[DD-r2SCANH] ordered GeS₀.₂₅Se₀.₇₅ [P2₁/m]: calculated max. energy gap near EF = 1.455 eV, calculated HOMO-LUMO gap = 1.455 eV [lab value: GeS0.25Se0.75 (alloy, Pnma): band gap 1.27 eV (nanostructure, diffuse reflectance)]
[r2SCAN] IrRhZnGa intermetallic [F-43m], (110) surface plane, film thickness 8.5 Å: average nearest-neighbor distance = 2.555 Å, separation of the film's two opposite outermost atomic planes = 6.663 Å, minimum interatomic distance = 2.520 Å
[HSE06] Pt₇Cu₅ intermetallic [P4mm]: density of states N(E) averaged over approximately EF ± 0.4 eV = 0.588 states/eV per atom
[HISS] CdI2-type VBr2 [P-3m1], sheet, 1 layer (remark: not the ground state): largest atomic spin magnetic moment = 2.757 Bohr magnetons
[r2SCAN] LaCuCoP2 [I-4m2] (remark: doubtful: it relaxed to a cell whose proportions differ from the given one's by over 8%): B0 = 110 GPa
[r2SCAN] Ag₃Cu₂Al₂ intermetallic [R3m], (11-20) surface plane, film thickness 5.6 Å: surface formation energy = 1.09 J/m2
[r2SCAN+SOC] Ge₆SSeTe₄ [Pm], V_Ge× defect (next to 2 S, 2 Se and 2 Te), 24-atom supercell, referenced to the pure elements (remark: doubtful: it includes the strain energy of another functional's geometry): energy of formation = -0.06 eV
[r2SCAN] Pt₂CuAl intermetallic [I4/mmm]: density of states N(E) averaged over approximately EF ± 0.4 eV = 0.241 states/eV per atom